Calculated properties

PET-OMAD-S (machine-learned potential) predicts that Cs2K2CdAsP (space group R-3m) (R-3m atomic arrangement with 100% mixed pairs) has a shear modulus (VRH average) of 5.56 GPa, an isotropic Young's modulus in the Voigt–Reuss–Hill (VRH) scheme of 14.81 GPa, an ω_max(Γ) of the simulation cell of 348.0 cm^-1, an energy relative to the ordered R3m structure of -0.162 meV per atom, a VRH Poisson's ratio of 0.331 and a longitudinal sound velocity v_l (polycrystalline) of 2.584 km s⁻¹. r2SCAN+D3(BJ) gives zirconium pentatelluride (space group Cmcm) ([001] axis strained uniaxially by -0.75%) a volume of 34 Å3/atom. optB88-vdW gives Hf5ZrC2 (space group C2) a density of states N(E) averaged over approximately E_F ± 0.2 eV of 0.766 states/eV per atom. r2SCANh predicts that LN (space group R-3c) (constrained to the LiUO3 lattice) has a theoretical band gap of 2.9 eV. Measurements on unstrained LiNbO3 (R3c) find an optical gap of 3.91 eV (UV absorption edge at an absorption coefficient of 20 cm-1). r2SCAN meta-GGA predicts that Ag2CdSiSe2Te2 (space group Pm) has an effective mass of electrons of 0.11 mₑ. HSE06 hybrid DFT gives MgCdHg2Se4 (space group P3m1) (P3m1 atomic arrangement with 30% mixed pairs) an E_f of -0.7 eV/atom. PET-OMat-S (machine-learned potential) predicts that Cs3BiAs6Se12 (space group P-3) has a volume of 35 Å3/atom. r2SCAN+D3(BJ) predicts that Ge4H11NO2Te (space group Pmn21) has a density ρ of 2.777 g/cm^3, a mean nearest-neighbor separation of 1.535 angstrom, a lattice parameter along the a axis of 8.233 angstrom, a unit-cell edge length b of 10.81 angstrom, a c of 6.387 angstrom and an average distance from the Ge site to its 3 nearest neighbors of 1.745 angstrom. r2SCAN meta-GGA predicts that RuCo3Al4 (space group P4/mmm) has a density of states N(E) averaged over approximately E_F ± 0.2 eV of 0.316 states/eV per atom, a shear modulus (VRH average) of 136.6 GPa, an isotropic Young's modulus in the Voigt–Reuss–Hill (VRH) scheme of 334.4 GPa, a C11 of 355.9 GPa, a C12 of 115.1 GPa and a C13 of 127.5 GPa. GGA-PBEsol gives columbite calcium metaniobate an E_f of -3.0 eV/atom. When it is measured, the formation enthalpy is -3.0807 eV/atom (298 K). r2SCAN+D3(BJ) predicts that Ag2SnCl6 (space group R-3) (-3% biaxial strain parallel to (0001), zero out-of-plane strain) has an energy relative to the unstrained structure of 11.18 meV per atom and a mean biaxial stress (tension positive) of -2.452 GPa. DD-PBE0 predicts that K2SrCdSb2 (space group P-4m2) has a theoretical band gap of 1.2 eV.